DFT results

* Mo1 P2 (C2/m, no. 12), ε_biax = +3% in the (001) plane, all other strains zero: WC computed band gap 0.00 eV; vs experimental value: unstrained Mo1 P2 (orthorhombic Cmc21): band gap = 0 eV (metallic, no gap)